{"compound": "MnCrS2", "space_group": "P2, No. 3", "method": "DFT (r2SCAN)", "volume [Å³ per atom]": 16}
{"compound": "Cu2ZnTcO6", "space_group": "P-1", "method": "r²SCAN+rVV10", "volume [Å³ per atom]": 11}
{"compound": "Ni10H", "space_group": "P4/m, No. 83", "method": "DFT (r2SCAN)", "volume [Å³ per atom]": 10}
{"compound": "Sr2BrClF2", "space_group": "Pmma", "method": "DFT (PBE)", "volume [Å³ per atom]": 22}
{"compound": "TbAuIn", "space_group": "P-62m, No. 189", "method": "DFT (PBE)", "volume [Å³ per atom]": 23, "measured": "volume = 22.49 Å³/atom (diffraction)"}
{"compound": "Ba3TiRe2O9", "space_group": "Amm2", "method": "r²SCAN+U", "volume [Å³ per atom]": 13}
{"compound": "CsRbSe", "space_group": "P4/nmm, No. 129", "method": "DFT (PBEsol)", "volume [Å³ per atom]": 45}
{"compound": "Cu2ICl", "space_group": "P-4m2, No. 115", "method": "r²SCAN+rVV10", "volume [Å³ per atom]": 23}